Calculated properties

formula & symmetry & system & lab value & functional & remark & result \\
\hline
C15 CaPd$_{2}$ & - & at 4 GPa & CaPd2 (Fd-3m) at ambient pressure: melting point = 1573 K & DFT (r2SCAN) & - & electronic density of states near the Fermi level (within about 0.2 eV) 0.493 states/eV per atom; melting point 1701 K \\
tetragonal Na$_{2}$Au & #140 & - & - & DFT (r2SCAN) & - & electronic density of states near the Fermi level (within about 0.2 eV) 0.288 states/eV per atom \\
orthorhombic TaWCr$_{2}$P$_{4}$ & #38 & - & - & AM05 & - & electronic density of states near the Fermi level (within about 0.2 eV) 0.446 states/eV per atom \\
δ-AuSn & - & -2% uniaxial strain along [11-20] & - & DFT (r2SCAN) & - & electronic density of states near the Fermi level (within about 0.2 eV) 0.312 states/eV per atom; mean carrier speed at the Fermi energy 11.82 10⁵ m/s; tension-positive uniaxial stress -0.616 GPa \\
trigonal LaSn$_{2}$Ge$_{2}$ & #164 & - & - & DFT-PBE & - & electronic density of states near the Fermi level (within about 0.2 eV) 0.576 states/eV per atom \\
rhombohedral ordered Hf$_{0.5}$Zr$_{0.5}$C & #166 & - & - & DFT (LDA) & - & electronic density of states near the Fermi level (within about 0.2 eV) 0.148 states/eV per atom \\
tetragonal VZn$_{2}$Ge & #123 & - & - & DFT (r2SCAN) & - & electronic density of states near the Fermi level (within about 0.2 eV) 0.548 states/eV per atom; mean carrier speed at the Fermi energy 4.218 10⁵ m/s; spin polarisation of the electronic states near the Fermi level 46.74 %; maximum spin magnetic moment on a single atom 1.586 Bohr magnetons \\
trigonal Ga$_{2}$Ge$_{2}$Te$_{5}$ & #164 & - & - & rVV10 & - & electronic density of states near the Fermi level (within about 0.2 eV) 0.450 states/eV per atom \\
hexagonal InFeO$_{3}$ & #194 & - & - & SCAN & - & electronic density of states near the Fermi level (within about 0.2 eV) 0.264 states/eV per atom; spin polarisation of the electronic states near the Fermi level 41.29 %; maximum spin magnetic moment on a single atom 4.019 Bohr magnetons \\
body-centered cubic Ta & - & - & plasma energy = 7.2 eV (295 K, Drude fit) & DFT-PBE & - & electronic density of states near the Fermi level (within about 0.2 eV) 1.395 states/eV per atom; Drude plasma energy ħω_p averaged over directions 8.722 eV; bulk resistivity × MFP, directional mean 4.294 10⁻¹⁶ Ω m² \\
rhombohedral Hf$_{2}$CSi & #166 & at 8 GPa & - & DFT (LDA) & - & electronic density of states near the Fermi level (within about 0.2 eV) 0.323 states/eV per atom \\
CoB & Pnma & -1.2% uniaxial strain along [010] & - & DFT-PBE & doubtful & electronic density of states near the Fermi level (within about 0.2 eV) 0.242 states/eV per atom \\
orthorhombic NbZr$_{3}$N$_{4}$ & #65 & +6.75% shear strain between [001] and [100] & - & LAK & - & electronic density of states near the Fermi level (within about 0.2 eV) 0.392 states/eV per atom; energy difference ΔE with respect to the unstrained lattice 37.81 meV/atom; shear stress 14.88 GPa \\
rhombohedral MgRuO$_{3}$ & #148 & - & - & DFT-PBEsol & - & electronic density of states near the Fermi level (within about 0.2 eV) 0.870 states/eV per atom; maximum spin magnetic moment on a single atom 0.000 Bohr magnetons \\
tetragonal WCu & #123 & - & - & DFT-PBE & - & electronic density of states near the Fermi level (within about 0.2 eV) 0.788 states/eV per atom; mean carrier speed at the Fermi energy 4.899 10⁵ m/s \\
monoclinic PtNi$_{3}$GeSi$_{3}$ & #6 & +1.6% biaxial strain in the (001) plane, other dimensions held & - & DFT-PBE & - & electronic density of states near the Fermi level (within about 0.2 eV) 0.327 states/eV per atom; energy difference ΔE with respect to the unstrained lattice 7.336 meV/atom; average in-plane stress (σ$_{xx}$ + σ$_{yy}$)/2 (tensile > 0) 5.472 GPa \\
FeCo2NiB2 & Fmm2 & -2% biaxial strain in the (100) plane & - & DFT-PBEsol & - & electronic density of states near the Fermi level (within about 0.2 eV) 0.970 states/eV per atom; spin polarisation of the electronic states near the Fermi level -48.51 %; maximum spin magnetic moment on a single atom 1.757 Bohr magnetons; energy difference ΔE with respect to the unstrained lattice 9.765 meV/atom; average in-plane stress (σ$_{xx}$ + σ$_{yy}$)/2 (tensile > 0) -9.306 GPa \\
rhombohedral La$_{2}$Au$_{4}$AgAl & #166 & - & - & DFT-PBEsol & - & electronic density of states near the Fermi level (within about 0.2 eV) 0.507 states/eV per atom \\
WNbTe4 & P-6m2 & under an applied pressure of 4 GPa & - & r2SCAN+rVV10 & - & electronic density of states near the Fermi level (within about 0.2 eV) 0.524 states/eV per atom \\
AuAlTe2 & P3m1 & - & - & DFT-PBEsol & - & electronic density of states near the Fermi level (within about 0.2 eV) 0.273 states/eV per atom; mean carrier speed at the Fermi energy 3.215 10⁵ m/s \\
tetragonal FePtNi$_{6}$ & #123 & - & - & DFT (LDA) & - & electronic density of states near the Fermi level (within about 0.2 eV) 1.324 states/eV per atom; spin polarisation of the electronic states near the Fermi level -54.24 %; maximum spin magnetic moment on a single atom 2.717 Bohr magnetons \\
orthorhombic AuPb$_{2}$Ge$_{2}$ & #41 & - & - & RPBE & - & electronic density of states near the Fermi level (within about 0.2 eV) 0.446 states/eV per atom \\
Cr$_{2}$GaC MAX phase & - & +3% uniaxial strain along [1-100], other dimensions held & - & PW91 & - & electronic density of states near the Fermi level (within about 0.2 eV) 0.906 states/eV per atom \\
tetragonal Co$_{2}$IrPd$_{2}$Si$_{5}$ & #99 & at 3 GPa & - & DFT-PBEsol & - & electronic density of states near the Fermi level (within about 0.2 eV) 0.565 states/eV per atom \\